When SrSc2S4 [Pnma] is calculated with r2SCAN, the bulk modulus K is 75 GPa.

When AuCd8Hg7Te8Se8 [P1, triclinic] is calculated with r²SCAN+rVV10, the bulk modulus K is 48 GPa.

When RhTaSi [Pnma, orthorhombic] is calculated with r2SCAN, the bulk modulus K is 256 GPa.

We ran r2SCAN on AuMg31C48 [Cm, monoclinic] and found that its bulk modulus K is 114 GPa.

When TlLiHPO3 [C2, monoclinic] is calculated with r²SCAN+rVV10, the bulk modulus K is 30 GPa.

When ZrScCN [R3m, rhombohedral] is calculated with r2SCAN, the bulk modulus K is 213 GPa.

When Hf7OsO16 [Fm-3m] is calculated with r2SCAN, the bulk modulus K is 277 GPa.

When Ru2BaO8 [C2/m, monoclinic] is calculated with r²SCAN+U, the bulk modulus K is 31 GPa.

When Zn3La3Si2 [Cmcm, orthorhombic] is calculated with r2SCAN, the bulk modulus K is 62 GPa.

Experiment gives As2S3 (P21/c) a bulk modulus of 13.3 GPa (monoclinic alpha (orpiment), 300 K, high-pressure powder XRD). When orpiment (As2S3) is calculated with r²SCAN+D4, the bulk modulus K is 19 GPa.

When CoCu2DyBa2O7 [Ima2, orthorhombic] is calculated with r2SCAN, the bulk modulus K is 106 GPa.

When HfNbC [P4/nmm] is calculated with r2SCAN, the bulk modulus K is 196 GPa.

We ran r2SCAN on Pd3MnGe2 [Pnma, orthorhombic] and found that its bulk modulus K is 141 GPa.

We ran r²SCAN+rVV10 on Cd5Te4Se [Imm2, orthorhombic] and found that its bulk modulus K is 44 GPa.

When CoTeO4 [P21/c, monoclinic] is calculated with r²SCAN+U, the bulk modulus K is 160 GPa.

We ran r2SCAN on Sn8Fe7MgCu16Se32 [I-42m, tetragonal] and found that its bulk modulus K is 63 GPa.

We ran r2SCAN on Cu3MnTe4 [P-43m] and found that its bulk modulus K is 32 GPa.

We ran r²SCAN+rVV10 on TaTlS3 [Pnma, orthorhombic] and found that its bulk modulus K is 40 GPa.

When Cr2V2C3 [C2/m, monoclinic] is calculated with r2SCAN, the bulk modulus K is 200 GPa.

When KLaSiC4N8 [P21212, orthorhombic] is calculated with r2SCAN, the bulk modulus K is 45 GPa.

We ran r2SCAN on olivine-type CaYGaO4 [Pnma] and found that its bulk modulus K is 129 GPa.

When Cu2TiGa [Fm-3m] is calculated with r2SCAN, the bulk modulus K is 151 GPa.

When Zr7Hf [P-6m2, hexagonal] is calculated with r2SCAN, the bulk modulus K is 97 GPa.

We ran r2SCAN on spinel Al2HgS4 and found that its bulk modulus K is 88 GPa.